NaCoF3 (Pnma): theory against experiment

Néel temperature. Experiment gives 74 K (neutron diffraction) and 78 K (approximate, vibrating sample magnetometer). Calculations give 77 K with r²SCAN+U and 82 K with r²SCAN+U fit to orders, Monte Carlo.

Volume. In the lab it is 11.83 Å³/atom (293 K, diffraction). Calculations give 12.2 Å³/atom with PBE+U, 11.42 Å³/atom with r²SCAN+rVV10, 12.21 Å³/atom with PBE, 11.9 Å³/atom with HSE06, 11.59 Å³/atom with r²SCAN and 11.7 Å³/atom with r²SCAN+U.

Curie-Weiss temperature. In the lab it is -207 K. Calculations give -113 K with r²SCAN+U and -119 K with r²SCAN+U fit to orders.